First-principles data

DFT (LDA) predicts that antimony telluride (R-3m) (+1.5% equibiaxial strain in (10-10)) has a density of states within about 0.2 eV of the Fermi level of 0.276 states/eV per atom.
HSEsol predicts that the Co-Ir-In compound CoIr2In3 (P-3m1) (in the CoNi2In3 lattice) has a density of states within about 0.2 eV of the Fermi level of 0.279 states/eV per atom, a spin polarisation near the Fermi level of 32.46 % and a largest spin moment on one atom of 1.692 μB.
MS-B86bl gives KU2Te6 (potassium uranium telluride) (Immm) a density of states within about 0.2 eV of the Fermi level of 1.057 states/eV per atom, a spin polarisation near the Fermi level of 89.65 % and a largest spin moment on one atom of 2.092 μB.
vdW-DF-cx predicts that the Y-V-Co compound Y2VCo2 (Immm) (in the Y2TaCo2 lattice) has a density of states within about 0.2 eV of the Fermi level of 1.247 states/eV per atom.
DFT-HSE06 predicts that ScZr2As (scandium zirconium arsenide) (Cmcm) has a density of states within about 0.2 eV of the Fermi level of 0.623 states/eV per atom.
HSE12s+SOC gives Lu3O (lutetium oxide) (P6_3/mcm) (in the Sc3O lattice) a density of states within about 0.2 eV of the Fermi level of 0.695 states/eV per atom.
rev-vdW-DF2 predicts that the Sc-Ru-Ir compound Sc4RuIr (I422) (under an applied pressure of 4 GPa) has a density of states within about 0.2 eV of the Fermi level of 1.016 states/eV per atom.
DFT-r2SCAN predicts that Hf2VMoN2 (hafnium vanadium molybdenum nitride) (Amm2) has a density of states within about 0.2 eV of the Fermi level of 0.650 states/eV per atom.
DFT-HSE06 predicts that Cu3PTe4 (I-42m) has a density of states within about 0.2 eV of the Fermi level of 0.033 states/eV per atom.
DFT-PBEsol gives TaZrCoSi2 (tantalum zirconium cobalt silicide) (C2/m) (in the HfZrCoSi2 lattice) a density of states within about 0.2 eV of the Fermi level of 0.524 states/eV per atom.
DFT-r2SCAN predicts that NbV2C2 (R-3m) (on the lattice of HfV2C2) has a density of states within about 0.2 eV of the Fermi level of 0.536 states/eV per atom.
DFT-r2SCAN predicts that Co4Ga3Al (R-3m) has a density of states within about 0.2 eV of the Fermi level of 0.570 states/eV per atom, a shear modulus (Hill average) of 102.1 GPa, a Young's modulus (Hill average) of 262.1 GPa, an elastic constant C11 of 361.1 GPa, an elastic constant C12 of 134.1 GPa and an elastic constant C13 of 111.4 GPa.
DFT-PBEsol predicts that La6Al2NO (Fm-3m) (-1% equibiaxial strain in (110)) (remark: doubtful) has a density of states within about 0.2 eV of the Fermi level of 0.454 states/eV per atom.
DFT-PBEsol gives rock-salt yttrium monosulfide (Fm-3m) a density of states within about 0.2 eV of the Fermi level of 0.436 states/eV per atom, a mean Fermi velocity of 9.030 10⁵ m/s, a shear modulus (Hill average) of 49.67 GPa, a Young's modulus (Hill average) of 128.6 GPa, an elastic constant C11 of 263.3 GPa and an elastic constant C12 of 24.52 GPa. Experimentally, it has a shear modulus of 48.88 GPa (NaCl type, polycrystal), a Young's modulus of 125.5 GPa (single crystal, isotropic average of ultrasonic single-crystal elastic constants), a C11 of 250 GPa and a C12 of 20 GPa.
HISS gives Ni3GeS4 (Pmm2) a density of states within about 0.2 eV of the Fermi level of 0.312 states/eV per atom.
SOGGA gives the Nd-Mg-La compound NdMg2La (Fm-3m) (remark: not the ground state) a density of states within about 0.2 eV of the Fermi level of 4.955 states/eV per atom, a mean Fermi velocity of 0.652 10⁵ m/s, a spin polarisation near the Fermi level of 78.88 % and a largest spin moment on one atom of 3.213 μB.
TM gives the Pt-Cu compound PtCu3 (Pm-3m) (+2% biaxial (110) strain at constant perpendicular cell length) a density of states within about 0.2 eV of the Fermi level of 0.464 states/eV per atom.
DFT-HSE06 gives LaAgC (P4/nmm) a density of states within about 0.2 eV of the Fermi level of 0.333 states/eV per atom.
DFT-r2SCAN predicts that the Cr-Pd-Ga compound Cr6PdGa (Pm-3) (remark: doubtful) has a density of states within about 0.2 eV of the Fermi level of 0.946 states/eV per atom.
DFT-HSE06 gives the Rh-Ag-Cu-Al compound RhAgCuAl5 (P3m1) a density of states within about 0.2 eV of the Fermi level of 0.241 states/eV per atom.
DFT-r2SCAN predicts that ZrTa2Ti3Ge2Si (Amm2) has a density of states within about 0.2 eV of the Fermi level of 0.310 states/eV per atom.
r2SCAN+rVV10 predicts that HfPt2Se5Te (P3m1) (remark: doubtful: the average over energy may be far from the value at the Fermi level itself, and can even change the other way) has a density of states within about 0.2 eV of the Fermi level of 0.104 states/eV per atom.
DFT-HSE06 predicts that BaPdIrSi2 (barium palladium iridium silicide) (I-4m2) has a density of states within about 0.2 eV of the Fermi level of 0.405 states/eV per atom.
DFT-HSE06 predicts that Cu4Si (copper silicide) (I4/m) has a density of states within about 0.2 eV of the Fermi level of 0.178 states/eV per atom, a shear modulus (Hill average) of 45.91 GPa, a Young's modulus (Hill average) of 124.0 GPa, an elastic constant C11 of 191.4 GPa, an elastic constant C12 of 116.7 GPa and an elastic constant C13 of 115.1 GPa.
optB88-vdW gives the Ti-Cu-Al compound Ti2CuAl (Pmmm) (-1.5% equibiaxial strain in (001)) a density of states within about 0.2 eV of the Fermi level of 0.945 states/eV per atom, an energy relative to the unstrained cell of 4.886 meV/atom and a mean in-plane stress, positive in tension of -3.154 GPa.
DFT-PBEsol predicts that Ag2CaGe (silver calcium germanide) (Fm-3m) has a density of states within about 0.2 eV of the Fermi level of 0.226 states/eV per atom, a mean Fermi velocity of 8.489 10⁵ m/s, an elastic constant C11 of 68.09 GPa, an elastic constant C12 of 68.49 GPa and an elastic constant C44 of 19.69 GPa.
N12 gives the La-Li-Cu-Ni compound LaLiCu2Ni2 (P-3m1) (+2% equibiaxial strain in (10-10)) a density of states within about 0.2 eV of the Fermi level of 0.494 states/eV per atom, an energy relative to the unstrained cell of 3.560 meV/atom and a mean in-plane stress, positive in tension of 1.952 GPa.
SCAN predicts that rock-salt gallium telluride (Fm-3m) has a density of states within about 0.2 eV of the Fermi level of 0.368 states/eV per atom and a mean Fermi velocity of 12.37 10⁵ m/s.
DFT (LDA) gives TaF3Cl (Pm-3m) a density of states within about 0.2 eV of the Fermi level of 0.326 states/eV per atom, a shear modulus (Hill average) of 51.60 GPa, a Young's modulus (Hill average) of 140.9 GPa, an elastic constant C11 of 450.1 GPa, an elastic constant C12 of 36.67 GPa and an elastic constant C44 of 9.26 GPa.
DFT (LDA) gives the Fe-Mn-Pd-Ni compound Fe2MnPdNi4 (P4/mmm) a density of states within about 0.2 eV of the Fermi level of 1.323 states/eV per atom, a spin polarisation near the Fermi level of 2.89 %, a shear modulus (Hill average) of 103.0 GPa, a Young's modulus (Hill average) of 265.3 GPa, an elastic constant C11 of 279.6 GPa and an elastic constant C12 of 174.6 GPa.
DFT-r2SCAN predicts that the Ta-Nb-Pt compound Ta3Nb3Pt2 (Pmm2) has a density of states within about 0.2 eV of the Fermi level of 1.121 states/eV per atom, a shear modulus (Hill average) of 99.32 GPa, a Young's modulus (Hill average) of 260.1 GPa, a Poisson's ratio (Hill average) of 0.310, a longitudinal speed of sound in a polycrystal of 4.970 km/s and a transverse speed of sound in a polycrystal of 2.610 km/s.
HSE12 gives the Ag-Co compound Ag8Co (I4/mmm) (remark: not the ground state) a density of states within about 0.2 eV of the Fermi level of 0.226 states/eV per atom, a spin polarisation near the Fermi level of -4.71 % and a largest spin moment on one atom of 2.062 μB.